## (100) monoclinic YTaO₄ surface [#4], 15.3 Å thick film
PBEsol results
ionization potential: 6.83 eV

## tetragonal SiGeC₂ [#123]
r2SCAN+rVV10 results
density of states within about 0.4 eV of the Fermi level: 0.228 states/eV per atom

## rock-salt HfC [Fm-3m], O substituting for C, 1 in 16
PBE results
remark: doubtful: the k-mesh, or the interpolation on it, may be too coarse
density of states within about 0.4 eV of the Fermi level: 0.166 states/eV per atom

## (100) orthorhombic HfGeO₄ surface [#65], 6.5 Å thick film
PBEsol results
surface energy: 0.78 J/m²

## tetragonal Sr₂TiSnO₆ [#87]
r2SCAN results
theoretical band gap: 3.60 eV

## monoclinic ScInAl₂N₄ [#10], neutral missing N atom (VN) (next to 3 Al, 2 In and 1 Sc), supercell size: 32 atoms
PBEsol results
mean outward shift of the defect site's first shell of neighbours: 0.040 Å
largest shift of a host atom: 0.191 Å

## rhombohedral Ga₄PAs₃ [#160], -0.5% biaxial epitaxial strain on (0001), i.e. {111} referred to the cubic parent cell
PBE results
theoretical widest gap near the Fermi level: 0.466 eV
theoretical gap between filled and empty levels: 0.466 eV
experiment: Ga4PAs3 (alloy, F-43m): band gap 1.72 eV (film, photoluminescence)

## Pt2GeCO2 [Pc], N substituting for O (3-fold site), 1 in 8
PBEsol results
lattice constant a: 5.232 Å
lattice constant b: 5.450 Å
lattice constant c: 5.331 Å
change in volume per atom: 0.536 %

## orthorhombic HfSnO₄ [#65], Bi atom occupying a Hf lattice site (BiHf), 1 out of 4
PBE results
lattice constant a: 6.894 Å
lattice constant b: 6.943 Å
lattice constant c: 3.272 Å
mean distance from the doped site to its 6 nearest neighbours: 2.231 Å
change in volume per atom: 2.934 %

## rhombohedral Fe₄Si₃Ge [#146], neutral Si on the Fe site (SiFe) (next to 6 Fe, 1 Ge and 6 Si), supercell size: 32 atoms
r2SCAN results
remark: doubtful: the moment doesn't fit the electron count, so bands are partly filled on this k-mesh
net spin moment of the cell: 10.53 μB
largest spin moment on one atom: 1.568 μB

## cubic Cd₄SnSiO₈ [#216]
PBEsol results
remark: doubtful
hole mass (harmonic mean over directions): 1.288 m_e

## trigonal In₂Ga₄Sb₃As₃ [#156], neutral Ga self-interstitial (Gaᵢ), supercell size: 36 atoms, reference: pure elements
LDA results
remark: doubtful: it includes the strain energy of another functional's geometry
formation energy: 0.82 eV